Simulation summary

We ran r2SCAN meta-GGA on NbWSiC3 (space group Cm) and found that its lattice parameter a is 5.518 Å, its b-axis lattice constant is 3.185 Å, its length of lattice vector c is 8.480 Å, its D_calc is 7.597 g/cm3, its mean nearest-neighbour distance is 1.979 Å and its mean interatomic distance between niobium and its 4 nearest neighbouring atoms is 2.065 Å.
We ran r2SCAN meta-GGA on substitutional La on the Sr site (LaSr) in SrMgSe2 (space group No. 166) (1/7 substitution) and found that its lattice parameter a is 4.141 Å, its length of lattice vector c is 20.38 Å, its average nearest-neighbor distance at the 6-coordinate dopant site is 3.037 Å and its change in cell volume per atom is -0.637 %.
We ran r2SCAN meta-GGA on Sr2TaNbO6 (space group P4/mmm) and found that its lattice parameter a is 4.034 Å and its length of lattice vector c is 8.079 Å.
When substitutional Si on the S site (SiS) in zinc-blende cadmium sulphide (space group No. 216) (1/16 substitution) is calculated with r2SCAN meta-GGA, the lattice parameter a is 5.904 Å, the average nearest-neighbor distance at the 4-coordinate dopant site is 2.596 Å and the change in cell volume per atom is 0.857 %.
We ran r2SCAN meta-GGA on substitutional H on the O site (HO) (site 5 of 8) in BaHf2O5 (space group No. 12) (1/30 substitution) and found that its lattice parameter a is 18.25 Å, its b-axis lattice constant is 4.125 Å, its length of lattice vector c is 9.720 Å, its average nearest-neighbor distance at the doped site is 2.009 Å and its change in cell volume per atom is -0.521 %.
We ran DFT (PBEsol) on a (110) surface slab of TbPd2Sn (thickness ≈ 10 Å) and found that its lattice parameter a is 4.735 Å, its b-axis lattice constant is 6.697 Å, its mean nearest-neighbour distance is 2.786 Å and its vertical height h between the lowest and highest atoms is 7.762 Å.
We ran r2SCAN meta-GGA on AgAl (space group No. 42) and found that its lattice parameter a is 5.641 Å, its b-axis lattice constant is 5.648 Å and its length of lattice vector c is 24.80 Å.
When HgIn2PbCl4 (space group No. 12) is calculated with HSE06 hybrid DFT, the lattice parameter a is 14.09 Å, the b-axis lattice constant is 4.363 Å, the length of lattice vector c is 9.212 Å, the D_calc is 5.002 g/cm3, the mean nearest-neighbour distance is 2.997 Å and the conventional unit-cell parameter β is 114.0 °.
When substitutional Zr on the Ca site (ZrCa) in SrCa3Rh (space group No. 166) (1/21 substitution) is calculated with r2SCAN meta-GGA, the lattice parameter a is 7.944 Å, the length of lattice vector c is 9.740 Å, the average nearest-neighbor distance at the 2-coordinate dopant site is 2.498 Å and the change in cell volume per atom is -1.264 %.
When CaGdLi2Pb2 (space group No. 12) is calculated with DFT (PBEsol), the lattice parameter a is 8.339 Å, the b-axis lattice constant is 4.818 Å, the length of lattice vector c is 7.347 Å, the D_calc is 7.039 g/cm3, the mean nearest-neighbour distance is 2.958 Å and the mean interatomic distance between gadolinium and its 14 nearest neighbouring atoms is 3.323 Å.
We ran r2SCAN+D3(BJ) on CoN2O2I (space group No. 62) and found that its lattice parameter a is 10.32 Å, its b-axis lattice constant is 3.826 Å and its length of lattice vector c is 12.54 Å. When CoN2O2I (Pnma) is measured, a = 10.58, b = 3.86, c = 12.66 Å (diffraction, on the paper's own axes).
When substitutional O on the C site (OC) (site 2 of 2) in dimolybdenum carbide (space group No. 162) (1/9 substitution) is calculated with r2SCAN meta-GGA, the lattice parameter a is 5.220 Å, the length of lattice vector c is 4.756 Å, the average nearest-neighbor distance at the 6-coordinate dopant site is 2.156 Å and the change in cell volume per atom is 0.228 %.
When AuCu2 (space group No. 141) is calculated with r2SCAN meta-GGA, the lattice parameter a is 3.763 Å, the length of lattice vector c is 23.00 Å, the D_calc is 13.22 g/cm3, the mean nearest-neighbour distance is 2.629 Å and the smallest interatomic separation is 2.620 Å.
We ran HSE06 hybrid DFT on substitutional As on the P site (AsP) in SrGeP2O8 (space group No. 15) (1/8 substitution) and found that its lattice parameter a is 16.45 Å, its b-axis lattice constant is 5.097 Å, its length of lattice vector c is 7.975 Å, its average nearest-neighbor distance at the 4-coordinate dopant site is 1.673 Å and its change in cell volume per atom is 0.971 %.
When Zr6FeAl2 (space group No. 189) is calculated with DFT (PBEsol), the lattice parameter a is 7.861 Å and the length of lattice vector c is 3.277 Å. Experimentally, Zr6FeAl2 (P-62m) has a = 7.921, c = 3.36 Å (diffraction).
We ran r2SCAN+D3(BJ) on Mo3ReS4Se4 (space group Pmm2) and found that its lattice parameter a is 3.213 Å, its b-axis lattice constant is 12.69 Å and its length of lattice vector c is 5.636 Å.
We ran r2SCAN meta-GGA on substitutional B on the C site (BC) (site 2 of 2) in 4H-silicon carbide (1/16 substitution) and found that its lattice parameter a is 3.086 Å, its length of lattice vector c is 10.16 Å, its average nearest-neighbor distance at the 4-coordinate dopant site is 1.944 Å and its change in cell volume per atom is 1.421 %.
We ran r2SCAN meta-GGA on Mn substituting for V in wolframite-type InVO4 (space group P2/c) (1 in 4) and found that its lattice parameter a is 4.737 Å, its b-axis lattice constant is 5.592 Å, its length of lattice vector c is 4.985 Å, its average nearest-neighbor distance at the 6-coordinate dopant site is 1.870 Å and its change in cell volume per atom is -0.343 %.
We ran r2SCAN meta-GGA on Mg3La4Ag (space group P4/mmm) and found that its lattice parameter a is 3.955 Å and its length of lattice vector c is 15.58 Å.
We ran r2SCAN meta-GGA on substitutional In on the Nb site (InNb) (site 1 of 2) in Nb2W3Si3C8 (space group No. 156) (with 12.5% indium) and found that its lattice parameter a is 3.163 Å, its length of lattice vector c is 22.62 Å, its average nearest-neighbor distance at the 4-coordinate dopant site is 2.185 Å and its change in cell volume per atom is 0.097 %.
When WRhAl2 (space group Cmmm) is calculated with r2SCAN meta-GGA, the lattice parameter a is 3.990 Å, the b-axis lattice constant is 3.981 Å, the length of lattice vector c is 7.202 Å, the D_calc is 9.892 g/cm3, the mean nearest-neighbour distance is 2.619 Å and the mean interatomic distance between tungsten and its 12 nearest neighbouring atoms is 2.823 Å.
When Na3AuIn2 (space group No. 227) is calculated with r2SCAN meta-GGA, the lattice parameter a is 13.50 Å. Experimentally, it has a = 13.534 Å (293 K, diffraction).
We ran r2SCAN meta-GGA on InGa5P4As2 (space group No. 21) and found that its lattice parameter a is 5.597 Å, its b-axis lattice constant is 16.77 Å and its length of lattice vector c is 5.601 Å.
We ran r2SCAN meta-GGA on rock-salt scandium monoselenide and found that its lattice parameter a is 5.469 Å. As measured, it has a = 5.398 Å (NaCl type, 298 K).
When Y5Ir2In4 (space group No. 55) is calculated with r2SCAN meta-GGA, the lattice parameter a is 8.005 Å, the b-axis lattice constant is 18.11 Å and the length of lattice vector c is 3.666 Å.
We ran HSE06 hybrid DFT on Br substituting for I in BeAg2I4 (space group I-42m) (5% Br) and found that its lattice parameter a is 6.592 Å, its length of lattice vector c is 11.62 Å, its average nearest-neighbor distance at the doped site is 2.168 Å and its change in cell volume per atom is -0.766 %.
When substitutional Co on the Al site (CoAl) in D0c Pt3Al (1/8 substitution) is calculated with r2SCAN meta-GGA, the lattice parameter a is 5.475 Å, the length of lattice vector c is 7.861 Å, the average nearest-neighbor distance at the 12-coordinate dopant site is 2.757 Å and the change in cell volume per atom is -0.121 %.
We ran r2SCAN meta-GGA on Ga14Se7Bi2Te12 (space group No. 1) (two dopants in close proximity) and found that its lattice parameter a is 10.33 Å, its b-axis lattice constant is 11.06 Å, its length of lattice vector c is 11.06 Å and its minimum Bi–Bi separation is 3.187 Å.
When a (010) film of Fe2Zr3Si4 (about 8 Å thick (on the ordered crystal's own axes)) is calculated with DFT (PBEsol), the lattice parameter a is 7.494 Å, the b-axis lattice constant is 9.811 Å, the mean nearest-neighbour distance is 2.411 Å and the vertical height h between the lowest and highest atoms is 6.039 Å.
When Si substituting for Al (next to 1 As and 3 P) in Al3B2P4As (space group Cm) (1 in 21) is calculated with r2SCAN meta-GGA, the lattice parameter a is 12.19 Å, the b-axis lattice constant is 3.587 Å, the length of lattice vector c is 8.897 Å, the average nearest-neighbor distance at the 4-coordinate dopant site is 2.294 Å and the change in cell volume per atom is -0.443 %.
We ran r2SCAN meta-GGA on TaPt12Al3 (space group P4/mmm) and found that its lattice parameter a is 3.918 Å and its length of lattice vector c is 15.60 Å.
We ran r2SCAN+D3(BJ) on Ta2W2SSe7 (space group No. 156) and found that its lattice parameter a is 3.356 Å and its length of lattice vector c is 25.80 Å.